First-principles data

In2Ga2P3As (R3m), -3% uniaxial strain along [0001] by PBEsol => average volume per atom 23.0 Å³ per atom
β-brass (CuZn) (Pm-3m) by vdW-DF-cx => average volume per atom 12.2 Å³ per atom; vs observed: volume 12.77 Å³/atom (diffraction)
B2 AuZn (Pm-3m) by WC => average volume per atom 15.5 Å³ per atom; vs observed: volume 15.58 Å³/atom (diffraction)
Ba3Mn2O8 (R-3m) by SevenNet-l3i5 (machine-learned potential) => average volume per atom 16.3 Å³ per atom; vs observed: volume 15.53 Å³/atom (295 K, diffraction)
NaLuTi2O6 (Amm2), at 2.5 GPa by CHGNet 0.3.0 (machine-learned potential) => average volume per atom 11.7 Å³ per atom
ScAlO3 (R3c), -1.5% biaxial strain in the (0001) plane by SevenNet-0 (machine-learned potential) => average volume per atom 9.9 Å³ per atom; vs observed: unstrained ScAlO3 (Pnma): volume 9.30 Å³/atom (diffraction)
WTiO4 (Pmmm), -1.5% biaxial strain in the (100) plane by PBEsol => average volume per atom 10.6 Å³ per atom
HfNb3O8 (Cm) by PET-OMat-S (machine-learned potential) => average volume per atom 14.2 Å³ per atom
Li2AgAl (F-43m) by SCAN => average volume per atom 14.9 Å³ per atom; vs observed: volume 16.00 Å³/atom (diffraction)
ordered Sn0.25Ge0.625Si0.125 (P3m1) by PET-OMat-S (machine-learned potential) => average volume per atom 26.5 Å³ per atom
Al4PSbAs2 (I-4), +2.4% biaxial strain in the (110) plane by GFN1-xTB (tight binding) => average volume per atom 23.0 Å³ per atom
TaNb2P3 (Immm) by PBE => average volume per atom 16.5 Å³ per atom
HfSiO4 (F-43m) by PBE => average volume per atom 23.1 Å³ per atom; vs observed: HfSiO4 (I41/amd): volume 10.73 Å³/atom (diffraction)
Nb5Ti3N8 (P2/m), -3% uniaxial strain along [010] by MACE-MPA-0 (machine-learned potential) => average volume per atom 10.3 Å³ per atom
RuPd2NiGe2 (P-4m2), -0.5% biaxial strain in the (001) plane by r²SCAN => average volume per atom 14.3 Å³ per atom
Ba2ZrTiO6 (P4/mmm) by rigid-ion Morse (force field) => average volume per atom 13.8 Å³ per atom
tetragonal BaTiO3 (P4mm), -3.6% biaxial strain in the (001) plane by PBE => average volume per atom 14.0 Å³ per atom; vs observed: unstrained BaTiO3 (P4mm): volume 12.81 Å³/atom (298 K, diffraction)
CaHfNi10 (P6/mmm) by PET-OMat-S (machine-learned potential) => average volume per atom 13.1 Å³ per atom
Hf2ZrTiO8 (P-42m) by PET-OMAD-S (machine-learned potential) => average volume per atom 10.6 Å³ per atom
SnZn3Hf4O12 (Im-3), +0.8% uniaxial strain along [110] by PBEsol => average volume per atom 11.8 Å³ per atom
wurtzite InSb by PET-MAD-S 1.6 (machine-learned potential) => average volume per atom 35.0 Å³ per atom; vs observed: InSb (F-43m): volume 34.12 Å³/atom (diffraction)
ordered Zr0.25Ti0.75N (C2/m), -0.75% uniaxial strain along [001] by PET-MAD-S 1.6 (machine-learned potential) => average volume per atom 10.2 Å³ per atom
Si8C7Ge (Pm), -0.5% biaxial strain in the (001) plane by PBE => average volume per atom 11.5 Å³ per atom
SiGa (I-4m2) by WC => average volume per atom 16.9 Å³ per atom